Simulation summary

## cadmium orthosilicate (Cd2SiO4) in Fd-3m, cubic, temperature: 300, carriers: electrons, doping: 19
DFT (r2SCAN) results
electron mobility μ_e at 300 K along the second-highest-mobility axis (AMSET): 127 cm²/(V s)
fraction of electron scattering due to polar phonons in the pure crystal at 300 K: 98 %
inverse electron lifetime due to polar phonons in the impurity-free crystal at 300 K: 44.8 per ps
deformation potential Ξ of the conduction band: 7.2 eV
high-frequency dielectric constant used as input to AMSET: 3.9
static dielectric constant ε_s (AMSET input): 10.3

## HfS2I2 in C2/m
r2SCAN+rVV10 results
V/N: 31.1 A^3/atom

## ErRu3C in Pm-3m
DFT (r2SCAN) results
shear modulus G: 142 GPa
Young modulus: 355 GPa

## half-Heusler magnesium silver antimonide
DFT (r2SCAN) results
net spin moment: 0.00 Bohr magnetons per atom

## calcium hafnium sulfide (CaHfS3) in Cmcm, orthorhombic, gap: HSE06, wavelength: 589, thickness: 500
PBEsol with independent particles and HSE06's gap, at long wavelengths results
static refractive index in the independent-particle approximation: 2.85
independent-particle birefringence Δn in the long-wavelength limit: 0.223

## Y3CI4 in P21/m
r2SCAN+rVV10 results
heat of formation: -1.32 eV atom⁻¹

## AlGaGeO5 in C2/c, monoclinic
hybrid DFT (HSE06) results
V/N: 11.0 A^3/atom

## BCs3N2 in P2_1/c, monoclinic
hybrid DFT (HSE06) results
calculated min. direct gap: 2.78 eV

## BeCaH6Ru in P3m1, trigonal
DFT (r2SCAN) results
V/N: 10.5 A^3/atom

## SnMoO4 in I41/a
r2SCAN+rVV10 results
crystallographic density D_x: 5.54 g cm⁻³
ΔE vs. competing phases: 173 meV atom⁻¹
cohesive energy: 5.36 eV atom⁻¹

## AuOTi3 in Pm-3m, cubic
DFT (r2SCAN) results
net spin moment: 0.38 Bohr magnetons per atom

## GeCN2 in P2/c
DFT (r2SCAN) results
ε_elec from r2SCAN: 4.35

## BaFeLaO4 in I4mm, tetragonal
DFT (r2SCAN) results
remark: or more
hole effective mass in the heaviest direction: 50 m₀

## AsCl3P2Si3 in P31m, trigonal
r2SCAN+rVV10 results
crystallographic density D_x: 2.60 g cm⁻³
ΔE vs. competing phases: 24 meV atom⁻¹
cohesive energy: 3.86 eV atom⁻¹

## Li2NO2V in Cmcm, orthorhombic
hybrid DFT (HSE06) results
calculated VBM–CBM gap: 3.59 eV

## magnesium difluoride (MgF2) in Pbcn, orthorhombic
hybrid DFT (HSE06) results
calculated VBM–CBM gap: 9.66 eV
experiment: MgF2 (P42/mnm): band gap 12.0 eV

## BaPtSn3 in I4mm, tetragonal
DFT (r2SCAN) results
solar absorptivity of a planar surface: 42 %
LSPR quality factor −ε′/ε″ (λ = 532 nm): 0.11
reflectance R at λ = 532 nm: 56 %
visible light transmittance of a film 10 nm thick: 21 %
reflectivity difference ΔR between polarisations at λ = 532 nm: 2 points

## Ga2Zr in Fd-3m, cubic
DFT (r2SCAN) results
net spin moment: 0.00 Bohr magnetons per atom

## BaO4SrTi in I4mm, tetragonal
r2SCAN+rVV10 results
net spin moment: 0.00 Bohr magnetons per atom

## HgInF4 in P-1
hybrid DFT (HSE06) results
heat of formation: -2.18 eV atom⁻¹

## Rh2ScSn in Fm-3m, cubic
DFT (r2SCAN) results
V/N: 16.4 A^3/atom

## barium hydride chloride (BaHCl) in P4/nmm, tetragonal
r2SCAN+rVV10 results
V/N: 22.9 A^3/atom
experiment: volume 23.32 Å³/atom (diffraction)

## INO6Zn in P3, trigonal
r2SCAN+rVV10 results
V/N: 12.7 A^3/atom

## LaMg2InTe4 in R3m
r2SCAN+rVV10 results
net spin moment: 0.00 Bohr magnetons per atom

## Cs2KSc3Hf2S10 in Cm
r2SCAN+rVV10 results
remark: without LO-TO splitting
highest optical phonon frequency at Γ: 345 1/cm

## B8MgO6 in C2/m, monoclinic, temperature: 300
Boltzmann equation in PET-MAD, on a structure that the potential relaxed and DFT didn't results
directionally averaged lattice contribution to the thermal conductivity at 300 K (MLFF + BTE): 26.30 W/m-K
largest eigenvalue of the κ_l tensor at 300 K (MLIP + BTE): 33.51 W/m-K
smallest principal value of the MLIP-based BTE lattice thermal conductivity tensor at 300 K: 13.51 W/m-K
max-to-min anisotropy ratio of the phonon thermal conductivity at 300 K from BTE calculations with a machine-learned force field: 2.48
mean phonon thermal conductivity κ_ph at 300 K for isotopically pure material (Boltzmann transport, machine-learned force field): 27.67 W/m-K
average phonon linewidth as a percentage of frequency at 300 K from a BTE calculation with a machine learning potential (MLP): 0.7 %

## Pt5Sr in P6/mmm, hexagonal
DFT-PBEsol results
resistivity of a square wire of width 8 nm at 300 K: 17.1 μΩ-cm

## AlClI2 in Cmc2_1, orthorhombic
r2SCAN+D4 results
net spin moment: 0.00 Bohr magnetons per atom

## GeO6SbTl in P312, trigonal
DFT (r2SCAN) results
net spin moment: 0.00 Bohr magnetons per atom

## ClScTe in Pmmn, orthorhombic
an independent-particle absorption spectrum (r2SCAN+D4, shifted to HSE06's gap) results
remark: by direct transitions alone, 0.55 eV above the indirect gap
photon energy at α = 1 × 10⁴ cm⁻¹: 1.67 eV

## YSeS in P4/nmm
vdW-DF3-opt2 results
net spin moment: 0.00 Bohr magnetons per atom

## AsPtSr in P-6m2, hexagonal
DFT (r2SCAN) results
minimum plasma energy over polarizations: 2.09 eV
solar absorptivity of a planar surface: 50 %
LSPR quality factor −ε′/ε″ (λ = 633 nm): 0.92
reflectance R at λ = 633 nm: 57 %
visible light transmittance of a film 10 nm thick: 63 %